First-principles data

| Crystal | Space group | System | Method | Remark | Magnetization M [μ_B/atom] | experimental value |
|---|---|---|---|---|---|---|
| Ni2PdPtFe4 | Cmmm | - | HSE06 | - | 1.84 | - |
| V2NbO6 | P4_2/mnm | constrained to the NbMo2O6 lattice | HSE06 | - | 0.33 | - |
| Co2Te | Cmcm | - | rVV10 | - | 0.73 | - |
| MnVSe5 | P2_1/m | - | rVV10 | - | 0.56 | - |
| AlFe7 | Fm-3m | - | r2SCAN | - | 2.34 | - |
| MnFe5Pd2 | Pmmm | - | r2SCAN-L | - | 2.29 | - |
| Ni | Fm-3m | +0.5% biaxial strain in the (110) plane | PBEsol+SOC | - | 0.60 | unstrained Ni (fcc, Fm-3m): saturation moment per atom = 0.61 μB (298 K) |
| TiScPbBaO6 | F-43m | - | MS-B86bl | - | 0.00 | - |
| Ga9Mn3Y | C2/m | +3% [001] uniaxial strain, lateral dimensions fixed | PBEsol | - | 0.38 | - |
| Eu2H3F | P-3m1 | - | PBEsol+U | - | 2.33 | - |
| PuSb | P4/mmm | - | PBEsol | - | 2.90 | PuSb (Fm-3m): saturation moment per atom = 0.34 μB (single crystal, 5 K, SQUID magnetization) |
| Co2Pd5Ni5 | C2/m | - | r2SCAN | - | 0.80 | - |
| Ga2Co4TaMg | P4/mmm | - | LAK | - | 0.24 | - |
| SnFe3 | Pm-3n | - | r2SCAN+rVV10 | - | 2.03 | SnFe3 (P63/mmc): saturation moment per atom = 1.7 μB (single crystal, 2 K, SQUID magnetometry) |
| CoIr2W | I4/mmm | parallel magnetic moments | r2SCAN | - | 0.49 | - |
| Al2TiLaO6 | P4/mmm | - | r2SCAN+rVV10 | - | 0.10 | - |
| AlCo5 | P-62m | (0001) plane strained biaxially by +2%, remaining dimensions unchanged | PBEsol | - | 1.15 | - |
| AlNiCoTi | F-43m | - | WC | doubtful | 0.19 | - |
| Cr2Ti2HfN5 | R3m | - | LDA | - | 0.50 | - |
| InNi4BaO7 | F-43m | parallel magnetic moments | LDA | - | 0.37 | - |
| InAu5Co4 | P4/mmm | - | r2SCAN | doubtful: it relaxed to a cell whose proportions differ from the given one's by over 8% | 0.81 | - |
| AgGdO2 | P6_3/mmc | - | PBEsol | - | 1.75 | - |
| MnTa3O8 | Cm | - | HISS | not the ground state | 0.44 | - |
| Al4Mg4Cr3 | Cm | - | BEEF-vdW | - | 0.96 | - |
| CoTa4W5 | P4/mmm | - | SOGGA11 | - | 0.13 | - |
| Co7W | Fm-3m | biaxially strained by -1% in the (001) plane | PBEsol | - | 0.95 | - |
| AlB2-type PuB2 | P6/mmm | +3% uniaxial strain along [0001], other dimensions held | LDA | not the ground state | 1.17 | - |
| AuNi6Pt | P4/mmm | - | r2SCAN | - | 0.61 | - |
| MnCaTeSO8 | P3m1 | constrained to the CaMgTeSO8 lattice | DD-r2SCANH | - | 0.42 | - |
| SnCoCa | P4/nmm | - | r2SCAN | - | 0.44 | - |
| NiPdPtFe5 | Amm2 | - | PBEsol | - | 1.82 | - |
| Ti2FeS4 | F-43m | - | LDA | - | 0.00 | - |